DFT results

According to HSE06+D3, CaI2 (P-3m1, trigonal) has an average volume per atom of 38.1 Å³ per atom.
At the r²SCAN level, Nb3Se5Cl7 (P21/m, monoclinic) shows an average volume per atom of 26.9 Å³ per atom. Experimentally, it has a volume of 24.81 Å³/atom (diffraction).
At the RPBE level, AuCu3-type YPt3 shows an average volume per atom of 17.9 Å³ per atom. Measurements on YPt3 (Pm-3m) find a volume of 16.84 Å³/atom (diffraction).
At the r²SCAN level, L12 ZrRh3 shows an average volume per atom of 15.2 Å³ per atom. Experiment gives it a volume of 15.14 Å³/atom (diffraction).